Computed values

GeSi15 (space group P3m1), neutral point defect Si_i, 48-site supercell, μ_Ge at the Ge-rich limit by PBEsol (remark: doubtful) → formation energy 3.21 eV
Co2Zr (space group Fd-3m), point defect Mo_Co, 25% Mo-doped by PBEsol → density of states within about 0.4 eV of the Fermi level 1.085 states/eV per atom
HfMoN2 (space group P-6m2), (11-20) face, film thickness 3.6 Å by PBEsol → work function 3.24 eV
Be3O3SeZn (space group Pm), neutral point defect Zn_i, 32-atom cell, chemical potentials of the pure elements by RPBE (remark: doubtful: it includes the strain energy of another functional's geometry) → formation energy 2.94 eV
AlGaN2 (space group P3m1) by r²SCAN+rVV10 → shear modulus (Hill average) 121.9 GPa, Young's modulus (Hill average) 305.7 GPa, elastic constant C11 387.1 GPa, elastic constant C12 139.3 GPa, elastic constant C13 101.3 GPa, elastic constant C33 407.5 GPa
HfSeTe (space group P3m1), two-dimensional crystal, 1L nanosheet by rev-vdW-DF2 (remark: doubtful: it includes the strain energy of another functional's geometry) → cleavage energy 0.33 J/m2
AlAs2Ga2N (space group Imm2), (100) face, film thickness 3.7 Å by PBE (remark: doubtful: it includes the strain energy of another functional's geometry) → surface energy 0.50 J/m2
Al4PBi2Sb (space group P3m1), (11-20) surface, 10.8 Å film by r2SCAN → ionization potential 4.78 eV
Al4AsP3 (space group Amm2) by GFN1-xTB (tight binding) → bulk modulus 70 GPa
VSnS4 (space group C2/m), sheet, 1 layer by r²SCAN+D3(BJ) → formation energy -0.67 eV/atom
delafossite CuRhO2 (space group R-3m), (10-10) surface, 4.5 Å film by PW91 → calculated band gap 0.00 eV [experiment: CuRhO2 (R-3m): optical gap 1.9 eV (roughly, at an unstated temperature, by diffuse reflectance, on a powder)]
ZnSnSb2 (space group P-4m2), (001) surface, 9.4 Å film by PBEsol (remark: doubtful) → density of states within about 0.2 eV of the Fermi level 0.215 states/eV per atom
Cu2Sb-type AlGeMn (space group P4/nmm) by PBE → magnetic moment 0.60 μB/atom [experiment: saturation moment per atom 0.567 μB (Cu2Sb type)]
N2NbTi (space group P3m1), (11-20) face, film thickness 6.4 Å by PBEsol → work function 3.13 eV
TiTaGe2Si2 (space group F222), (110) surface, 4.2 Å film by PBEsol → work function 4.50 eV
CGeSi2 (space group P-4m2), point defect P_C, substitution level 1/8 by PBEsol → substitution energy -1.21 eV
FeGaLuO4 (space group R3m) by PBE → lattice constant a 3.422 Å, lattice constant c 25.56 Å
Cd4Mg2Se3Te5Zn2 (space group Pm) by PW91 → electron effective mass 0.09 m_e
AlCdInO4 (space group R3m), (11-20) face, film thickness 6.6 Å by PBE+D3 → electron affinity 4.67 eV
InNi2O6Sb (space group R3), neutral point defect V_Sb, 40 atoms/cell by PBE (remark: not the ground state) → net spin moment of the cell 11 μB, largest spin moment on one atom 1.495 μB
GaIn3S2Se2 (space group P3m1) by SevenNet-0+D3(BJ) (machine-learned potential) → formation energy -0.56 eV/atom
BaSe2 (space group C2/c), (010) face, film thickness 7.2 Å by SevenNet-0 (machine-learned potential) (remark: doubtful) → surface energy 0.48 J/m2
CdGeP2 (space group R3m), (11-20) face, film thickness 6.0 Å by PBEsol → mean distance to the nearest neighbour 2.334 Å, distance between the film's outermost nuclei 4.785 Å, shortest distance between two atoms 2.226 Å
AlO3Y (space group R-3c), (11-20) face, film thickness 10.5 Å by PBEsol → mean distance to the nearest neighbour 1.934 Å, distance between the film's outermost nuclei 9.774 Å, shortest distance between two atoms 1.820 Å